Computed values

formula	space group	observed	functional	theoretical band gap [eV]
r-BN	-	optical gap 5.95 eV (3-layer polytype, 8 K, micro-photoluminescence)	HSE06	5.4
BaGa2Al2Se7	Pmn21	-	HSE06	2.9
ZnSb<sub>2</sub>	C2/c, monoclinic	-	HSE06	0.3
BaRu<sub>2</sub>Ge<sub>2</sub>	I4/mmm, tetragonal	-	PBEsol	0.0
Ac<sub>2</sub>O<sub>2</sub>Te	I4/mmm, tetragonal	-	r2SCAN+rVV10	2.6
Ba<sub>3</sub>Mg<sub>6</sub>Bi<sub>5</sub>Sb	P-3m1, trigonal	-	r2SCAN	1.0
GeSiH<sub>3</sub>	C2/m, monoclinic	-	HSE06	3.2
Lu2O3	Ia-3	band gap 5.5 eV	DD-r2SCANH with spin-orbit coupling	6.4